Computed values

- rhombohedral S (space group R-3, #148), external pressure of 2 GPa: vdW-DF3-opt1 (remark: without LO-TO splitting) highest Γ-point phonon frequency 431 cm^-1; vs observed: S (R-3) at ambient pressure: highest zone-centre phonon 471 cm⁻¹ (183 K, Raman)
- SnInNb6 (space group Pm-3, #200), -2% axial strain in the [001] direction: HSE06 electronic density of states near the Fermi level (within about 0.2 eV) 1.010 states/eV per atom
- CuK4RbSb2 (space group R-3m, #166): PBEsol (remark: doubtful) average ε∞ 6.767, n_avg (long-wavelength limit, mean over directions) 2.601
- Mg2Sr3BaP4 (space group Cm, #8): LDA (remark: doubtful: it includes the strain energy of another functional's geometry) ΔE_mix vs. Cmc21 Ba2MgP2 and Cmc21 Sr2MgP2 15.86 meV per atom
- In2Y2S (space group R-3m, #166): HISS calculated bandgap 0.00 eV
- PbAlO3 (space group P-31m, #162): evGW0@r2SCAN calculated min. direct gap 1.115 eV
- Ti2CuRu (space group Fm-3m, #225): PET-OMAD-S (machine-learned potential) E_form -0.34 eV/atom
- PbPd5 (space group R32, #155): r2SCAN+SOC volume per atom 16.1 Å³ per atom